Simulation summary

Task: estimate the DFT (r2SCAN) result for Cr<sub>2</sub>InNi in F-43m.
Answer: volume 14.9 Å³ per atom

Task: estimate the DFT (r2SCAN) result for Ba<sub>2</sub>Se<sub>5</sub>Zn<sub>3</sub> in Cmcm.
Answer: volume 28.9 Å³ per atom

Q: What does DFT (r2SCAN) give for Ba<sub>2</sub>Sc<sub>2</sub>Se<sub>5</sub> in C2/m?
A: The volume is 28.7 Å³ per atom.

Task: estimate the DFT (r2SCAN) result for Li2TiF6 in P-31c.
Answer: volume 19.5 Å³ per atom
Experiment gives Li2TiF6 (P42/mnm) a volume of 10.64 Å³/atom (diffraction).